DFT results

At the PBE0 level, TlGeBr$_{2}$Cl [Cm, #8] shows a calculated minimum vertical gap between the valence and conduction bands of 3.04 eV and a density ρ of 4.18 g/cc.

According to HSE06 hybrid DFT, Bi2MgTiO6 [P21/c] has a calculated minimum vertical gap between the valence and conduction bands of 3.59 eV.

According to HSE06 hybrid DFT, Rh$_{2}$UO$_{6}$ [P$\bar{3}$1m, #162] has a calculated minimum vertical gap between the valence and conduction bands of 2.52 eV.

According to HSE06 hybrid DFT, LaCuTeSe [P3m1, #156] has a calculated minimum vertical gap between the valence and conduction bands of 2.44 eV.

According to HSE06 hybrid DFT, HgCdTi$_{2}$O$_{6}$ [Pmn2$_{1}$, #31] has a calculated minimum vertical gap between the valence and conduction bands of 3.11 eV.

At the HSE06 hybrid DFT level, Na$_{2}$ZnGeSe$_{4}$ [Pc, #7] shows a calculated minimum vertical gap between the valence and conduction bands of 2.65 eV.

At the r²SCAN+rVV10 level, PbBi$_{2}$Po$_{4}$ [R$\bar{3}$m, #166] shows a calculated minimum vertical gap between the valence and conduction bands of 0.29 eV.

According to HSE06 hybrid DFT, Na$_{2}$HfF$_{6}$ [P321, #150] has a calculated minimum vertical gap between the valence and conduction bands of 9.61 eV.

At the HSE06 hybrid DFT level, BaGaH5 [P21] shows a calculated minimum vertical gap between the valence and conduction bands of 2.99 eV.

At the HSE06 hybrid DFT level, Rb$_{2}$Hf$_{2}$O$_{5}$ [C2/m, #12] shows a calculated minimum vertical gap between the valence and conduction bands of 5.15 eV.

At the HSE06 hybrid DFT level, In$_{3}$PS$_{2}$ [P3m1, #156] shows a calculated minimum vertical gap between the valence and conduction bands of 1.06 eV.

According to HSE06 hybrid DFT, ScOBr [Pmmn, #59] has a calculated minimum vertical gap between the valence and conduction bands of 4.89 eV.

According to HSE06 hybrid DFT, Cs$_{2}$LiBiBr$_{6}$ [P$\bar{3}$m1, #164] has a calculated minimum vertical gap between the valence and conduction bands of 4.17 eV.

According to HSE06 hybrid DFT, ZnBe(CN$_{2}$)$_{2}$ [C222, #21] has a calculated minimum vertical gap between the valence and conduction bands of 5.08 eV.

According to HSE06 hybrid DFT, SnGe2O6 [C2/m] has a calculated minimum vertical gap between the valence and conduction bands of 3.89 eV, a density ρ of 6.13 g/cc and an energy relative to the most stable decomposition products of 81 meV atom⁻¹.

According to HSE06 hybrid DFT, Sr2PbO4 [Pbam] has a calculated minimum vertical gap between the valence and conduction bands of 2.94 eV, a density ρ of 6.81 g/cc and an energy relative to the most stable decomposition products of -36 meV atom⁻¹. When it is measured, the optical gap is 1.75 eV (roughly, at room temperature, by diffuse reflectance, on a powder).

According to HSE06 hybrid DFT, Y2Zr3O9 [P1] has a calculated minimum vertical gap between the valence and conduction bands of 5.78 eV and a density ρ of 5.66 g/cc.

According to HSE06 hybrid DFT, Be$_{2}$GeF$_{6}$ [C2, #5] has a calculated minimum vertical gap between the valence and conduction bands of 6.75 eV.

According to HSE06 hybrid DFT, Sc$_{2}$CBr$_{2}$ [P$\bar{3}$m1, #164] has a calculated minimum vertical gap between the valence and conduction bands of 2.02 eV.

According to HSE06 hybrid DFT, NaCaHF2 [R-3m] has a calculated minimum vertical gap between the valence and conduction bands of 5.56 eV.

At the HSE06 hybrid DFT level, IrBrCl$_{2}$ [C2/m, #12] shows a calculated minimum vertical gap between the valence and conduction bands of 3.04 eV.

At the HSE06 hybrid DFT level, CsTlGe2I6 [R3] shows a calculated minimum vertical gap between the valence and conduction bands of 1.37 eV.

According to HSE06 hybrid DFT, IBr [Cmcm, #63] has a calculated minimum vertical gap between the valence and conduction bands of 2.45 eV.

According to HSE06 hybrid DFT, Rb$_{2}$SrGeSe$_{4}$ [P2$_{1}$2$_{1}$2, #18] has a calculated minimum vertical gap between the valence and conduction bands of 2.70 eV.

At the HSE06 hybrid DFT level, K$_{2}$Ga$_{2}$Sb$_{2}$O$_{7}$ [P$\bar{3}$m1, #164] shows a calculated minimum vertical gap between the valence and conduction bands of 4.66 eV.

At the HSE06 hybrid DFT level, rhombohedral NaNbO$_{3}$ [R3c, #161] shows a calculated minimum vertical gap between the valence and conduction bands of 4.28 eV. When NaNbO3 (Pbcm) is measured, the smallest direct gap is 4.45 eV (295 K, spectroscopic ellipsometry).

At the r2SCAN meta-GGA level, K$_{2}$Ba$_{2}$TeS$_{4}$ [C2/m, #12] shows a calculated minimum vertical gap between the valence and conduction bands of 2.20 eV.

According to HSE06 hybrid DFT, ZrPdSn [F$\bar{4}$3m, #216] has a calculated minimum vertical gap between the valence and conduction bands of 1.46 eV.

According to HSE06 hybrid DFT, paraelectric LiNbO$_{3}$ [R$\bar{3}$c, #167] has a calculated minimum vertical gap between the valence and conduction bands of 4.12 eV, a density ρ of 4.67 g/cc and an energy relative to the most stable decomposition products of 32 meV atom⁻¹. Measurements on LiNbO3 (R3c) find a smallest direct gap of 4.3 eV (single crystal, 298 K, direct transition). Measurements on LiNbO3 (trigonal, R3c) find a density of 4.64 g/cm³ (X-ray density).

According to HSE06 hybrid DFT, Na$_{5}$PrW$_{4}$O$_{16}$ [I4$_{1}$/a, #88] (remark: 4f levels left out) has a calculated minimum vertical gap between the valence and conduction bands of 6.34 eV.

According to HSE06 hybrid DFT, Ga$_{2}$SeS [P3m1, #156] has a calculated minimum vertical gap between the valence and conduction bands of 2.06 eV.

At the HSE06 hybrid DFT level, Na$_{2}$Li$_{2}$HfTe$_{4}$ [C2/m, #12] shows a calculated minimum vertical gap between the valence and conduction bands of 1.13 eV.